Calculated properties

Task: estimate the optB88-vdW result for As substituting for S (next to 3 Nb) in NbWS2Se2 [P3m1] (1 in 8).
Answer: density of states within about 0.4 eV of the Fermi energy 0.421 states/eV per atom

Task: estimate the PBE0@PBE result for the (001) surface of baddeleyite-type NbNO [P21/c] (7.6 Å film).
Answer: calculated direct gap E_g,dir 3.711 eV
Experimentally, NbNO (P21/c) has a band gap of 2.1 eV (film).

Q: What does MS2 give for a 2D sheet of hexagonal boron nitride [P-6m2] (2L) (remark: doubtful)?
A: The ionisation energy is 5.9 eV.

Q: What does GGA-PBE give for a (110) thin film of PdNi3 (≈8-Å-thick layer, film plane {111} in the underlying cubic frame, outermost Pd exchanged for Pt)?
A: The electron work function is 5.2 eV.

Q: What does GGA-PBEsol give for orthorhombic Pb4HfZrSn2O12 [Amm2]?
A: The formation energy per atom is -2.0 eV per atom.

Q: What does SevenNet-l3i5 (machine-learned potential) give for orthorhombic SnGeSi6O16 [Immm]?
A: The polycrystalline shear modulus in the Voigt-Reuss-Hill approximation is 158.5 GPa, the Young's modulus (Voigt–Reuss–Hill average) is 393.4 GPa, the ω_max(Γ) of the simulation cell is 916.9 cm^-1 and the mixing energy relative to GeSi3O8 and SnSi3O8 in the Cmmm structure is 6.885 meV/atom.

Q: What does PBE+D3(BJ) give for a sheet of InS [P63/mmc] (2 layers)?
A: The energy of cleavage is 0.3 J m⁻².

Task: estimate the MACE-MPA-0 (machine-learned potential) result for rhombohedral Cd2PCl [R3m].
Answer: mean atomic volume 29 Å³ per atom

Q: What does GLLB-SC give for hexagonal zinc fluoride [P6222]?
A: The calculated energy band gap is 8.3 eV.
Experimentally, ZnF2 (P42/mnm) has a band gap of 7.0 eV.

Task: estimate the r²SCAN result for the (001) surface of Ta2NbGe6 [C222] (13.6 Å film).
Answer: electron work function 4.5 eV

Q: What does LDA give for a (110) thin film of indium arsenide (around 13 Å in thickness)?
A: The ionisation energy is 5.0 eV.

Q: What does GGA-PBEsol give for hexagonal ordered Hf0.5Zr0.5N [P-6m2]?
A: The formation energy per atom is -1.9 eV per atom.

Q: What does SCAN give for Ni6AlBi [Pmm2]?
A: The density of states within about 0.4 eV of the Fermi energy is 0.805 states/eV per atom.

Q: What does GGA-PBEsol give for rhombohedral MgHgSeTe [R3m]?
A: The polycrystalline shear modulus in the Voigt-Reuss-Hill approximation is 12.75 GPa, the Young's modulus (Voigt–Reuss–Hill average) is 34.78 GPa, the elastic tensor component C11 is 65.40 GPa, the elastic tensor component C12 is 35.03 GPa, the elastic tensor component C13 is 29.38 GPa and the elastic tensor component C33 is 66.33 GPa.

Task: estimate the RPBE result for the α-quartz germanium dioxide (0001) surface [P3221] (d_slab = 7.6 Å) (remark: doubtful: it includes the strain energy of another functional's geometry).
Answer: specific surface energy 0.9 J m⁻²

Task: estimate the GGA-PBE result for triclinic Li2Ga2AlGe [P1] (remark: doubtful: it includes the strain energy of another functional's geometry).
Answer: formation energy per atom -0.2 eV per atom

Task: estimate the GGA-PBEsol result for the monoclinic ordered Na0.5Li0.5S (010) surface [C2/m] (d_slab = 6.9 Å).
Answer: mean nearest-neighbour distance 2.389 Å, film thickness measured between the outermost atomic centers 4.675 Å and closest atom–atom distance 2.131 Å

Task: estimate the HSE06@PBE result for the zinc-blende tin carbide (110) surface (5.3 Å thick hydrogen-passivated film).
Answer: calculated energy band gap 3.1 eV

Q: What does GGA-PBEsol give for the monoclinic magnesium metasilicate (001) surface [C2/m] (d_slab = 22.1 Å)?
A: The E_vac − E_CBM is 3.3 eV.

Q: What does LDA give for the orthorhombic bismuth selenoiodide (010) surface [Pnma] (d_slab = 8.4 Å)?
A: The E_vac − E_CBM is 4.1 eV.
Experiment gives BiSeI (Pnma) an electron affinity of 4.1 eV (film, UPS ionisation energy minus the measured optical gap).

Task: estimate the GGA-PBE result for the monoclinic W2MoSi6 (001) surface [C2/m] (d_slab = 17.9 Å).
Answer: calculated energy band gap 0.0 eV

Q: What does LDA give for monoclinic Ti4Ta2NbMoC8 [Pm] (remark: doubtful: it includes the strain energy of another functional's geometry)?
A: The mixing energy relative to Ti2TaNbC4 and Ti2TaMoC4 in the R3m structure is -0.349 meV/atom.

Q: What does GGA-PBEsol give for the (100) surface of HFeSe2 [Pnma] (6.0 Å film) (remark: doubtful)?
A: The electron work function is 4.9 eV.

Task: estimate the PET-OMAD-S (machine-learned potential) result for the monoclinic AgGaSeTe (010) surface [Cm] (d_slab = 7.9 Å) (remark: doubtful: the cells may differ in a second way, such as a distortion that only some of them made, so their differences needn't come from the stated change).
Answer: specific surface energy 0.3 J m⁻²

Task: estimate the LDA result for the (11-20) surface of Hf4C3N [R-3m] (4.9 Å film).
Answer: calculated energy band gap 0.0 eV

Task: estimate the MACE-MPA-0 (machine-learned potential) result for a neutral vacancy on the Sb sublattice (V(Sb)) (site 2 of 2) in orthorhombic In6PAs3Sb2 [Pmm2] (24-atom supercell, referenced to the pure elements).
Answer: formation enthalpy 1.6 eV

Q: What does r²SCAN give for the hexagonal Ni6Ge2P (10-10) surface [P-62m] (d_slab = 21.2 Å)?
A: The density of states within about 0.2 eV of the Fermi energy is 0.309 states/eV per atom.

Q: What does PBEsol+D3(BJ) give for a 2D sheet of rhombohedral bismuth telluride [R-3m] (2L)?
A: The E_vac − E_CBM is 4.3 eV.
As measured, Bi2Te3 (R-3m) has an electron affinity of 5.2 eV.

Task: estimate the r²SCAN+rVV10 result for monoclinic BiNbS2Se2 [Pm] (remark: doubtful: the gap is so narrow that the bands may be inverted).
Answer: effective mass of electrons 0.42 m_0

Task: estimate the GGA-PBE result for orthorhombic TiMoSi2 [Pmn21].
Answer: density of states within about 0.2 eV of the Fermi energy 0.464 states/eV per atom

Q: What does r²SCAN give for a neutral vacancy on the Ge sublattice (V(Ge)) in cubic PbGe [F-43m] (supercell size: 32 atoms)?
A: The density of states within about 0.4 eV of the Fermi energy is 0.338 states/eV per atom.

Q: What does r²SCAN+SOC give for the (101) surface of RhPt [P4/mmm] (11.3 Å film) (remark: doubtful: it includes the strain energy of another functional's geometry)?
A: The specific surface energy is 2.0 J m⁻².